Calculated properties

[r2SCAN] La2YHfP4 (P2/m, #10): occupation n_5d per La atom = 2.1, occupation n_4f per La atom = 0.2, La 4f-band center vs. EF (occupied states) = -2.13 eV, occupation n_4d per Y atom = 2.0, occupation n_5d per Hf atom = 2.7, occupation n_3p per P atom = 3.9
[r2SCAN] Sr2CuTe2F2 (P-4m2): spectral width of the hyperbolic regime = 0.98 eV, interband ε2 averaged over 800–2500 nm = 3.2
[r2SCAN] wolframite-type indium niobate: mh at 13° to the (001) plane normal = 2.1 m₀, effective hole mass along a direction 13° from the a axis = 2.9 m₀, hole effective mass along b = 3.1 m₀
[r²SCAN+rVV10] BaMgBiSb (I4/mmm, #139): unscreened Drude ħω_p = 3.50 eV, minimum unscreened plasma energy over polarizations = 0.21 eV, lowest plasmon energy = 1.76 eV, above-plasmon transparency window width = 0.00 eV, solar absorptance of an opaque sample = 54 %, T_lum (film thickness 10 nm) = 62 %
[HSE06] Ag2RhF6 (P42/mnm, #136): maximum absolute site-projected moment within Rh spheres = 0.58 Bohr magnetons
[r2SCAN] Ta3V3Sb2 (R32, #155): K0 = 190 GPa
[r2SCAN] MnPt5 (C2/m, #12): single-crystal elastic constant C44 = 58.6 GPa, single-crystal elastic constant C55 = 84.9 GPa, single-crystal elastic constant C66 = 88.8 GPa, single-crystal elastic constant C15 = -4.1 GPa, single-crystal elastic constant C25 = 5.0 GPa, single-crystal elastic constant C35 = -4.9 GPa
[r²SCAN shifted to the HSE06 gap] Li5AuO4 (C2/m, #12): static refractive index n(0) = 1.90, ε∞ = 3.62, n at 589 nm = 1.96, birefringence in the long-wavelength limit = 0.323, birefringence value (Δn) at λ = 589 nm = 0.366, νd = 24
[r2SCAN] SrAgGe (Imm2): absorption cross section per particle volume (C_abs/V) for a small sphere immersed in water, 400 to 700 nm = 11 μm²/μm³, absorption cross section per particle volume (C_abs/V) for a small sphere immersed in water, 700 to 1350 nm = 3.9 μm²/μm³
[r²SCAN+rVV10] Cs2Ag2Ni(SCN)6·2H2O (P21/c, #14): nearest-neighbour bond length d(O–H) = 0.98 Å, nearest-neighbour bond length d(C–N) = 1.17 Å, nearest-neighbour bond length d(C–S) = 1.63 Å, nearest-neighbour bond length d(Ni–N) = 2.01 Å, nearest-neighbour bond length d(Ag–S) = 2.52 Å, nearest-neighbour bond length d(Cs–O) = 3.21 Å
[HSE06] titanium pyrophosphate (P21/c, #14): theoretical minimum vertical gap between the valence and conduction bands = 4.43 eV, theoretical band gap in the presence of spin-orbit coupling = 4.43 eV
[r2SCAN] MgIr2Si (P4/mmm): absorption cross section per particle volume (C_abs/V) for a small sphere immersed in water, 400 to 700 nm = 17 μm²/μm³, absorption cross section per particle volume (C_abs/V) for a small sphere immersed in water, 700 to 1350 nm = 8.4 μm²/μm³
[r²SCAN+U] Sr3NiIrO6 (R-3c): Ni local moment = 1.66 Bohr magnetons, Ir local moment = -0.45 Bohr magnetons; vs measured: ordered moment = 1.5 μB (rhombohedral chain structure (K4CdCl6-type), for Ni, 2 K, neutron powder diffraction), ordered moment = 0.5 μB (rhombohedral chain structure (K4CdCl6-type), for Ir, 2 K, neutron powder diffraction)
[r²SCAN+U] Rb2CuZnF6 (Pmmm, #47): average Bader charge of Rb = 0.90 e, average Bader charge of Cu = 1.46 e, average Bader charge of Zn = 1.51 e, average Bader charge of F = -0.80 e
[r2SCAN] Mg2Ag9In (P4/mmm): theoretical band gap = 0.00 eV
[r2SCAN] Ba4Ag2Au (C2/m, #12): Bader volume averaged over Ba sites = 40.9 Å3, Bader volume averaged over Ag sites = 40.2 Å3, Bader volume averaged over Au sites = 49.0 Å3
[r2SCAN] Li4CdAl3 (P-4m2, #115): spectral width of the hyperbolic regime = 0.00 eV, interband ε2 averaged over 800–2500 nm = 14
[HSE06] K2NaNpBr6 (P21/c, #14): theoretical band gap = 3.79 eV
[r2SCAN] Mn4FeZnN2 (P-6m2) (remark: metallic, and in good metals electrons carry most of the heat): ratio of bulk modulus to shear modulus = 1.23, longitudinal elastic wave velocity (vl) = 5.75 km/s, S-wave velocity VS = 3.59 km/s, average speed of sound = 3.96 km/s, characteristic Debye temperature Θ = 524 K, minimum lattice thermal conductivity κ_min = 1.4 W m⁻¹ K⁻¹
[r2SCAN] BaPt3Si (P4mm): Bader volume averaged over Ba sites = 21.6 Å3, Bader volume averaged over Pt sites = 22.5 Å3, Bader volume averaged over Si sites = 9.5 Å3
[r2SCAN] G-phase Nb6Fe16Si7: nearest-neighbour bond length d(Fe–Si) = 2.32 Å, nearest-neighbour bond length d(Nb–Fe) = 2.78 Å
[r2SCAN] HfTi4Zn5 (P4/mmm): bulk resistivity times mean free path along the axis where the product is largest = 55.0 ×10⁻¹⁶ Ω m²
[r²SCAN+rVV10] CdBiSb (P1, #1): single-crystal elastic constant C11 = 74.9 GPa, single-crystal elastic constant C12 = 22.1 GPa, single-crystal elastic constant C13 = 42.4 GPa, single-crystal elastic constant C22 = 72.7 GPa, single-crystal elastic constant C23 = 23.0 GPa, single-crystal elastic constant C33 = 76.5 GPa
[r²SCAN shifted to the HSE06 gap + SOC] Pb2SnSe3 (Immm, #71): theoretical optical absorption onset relative to Eg = 0.01 eV, direct absorption edge (α = 10 μm⁻¹) = 0.76 eV, absorption coefficient at 589 nm from direct transitions = 53 per μm, ideal solar cell efficiency for a 0.5 μm thick absorber with direct absorption only = 4.9 %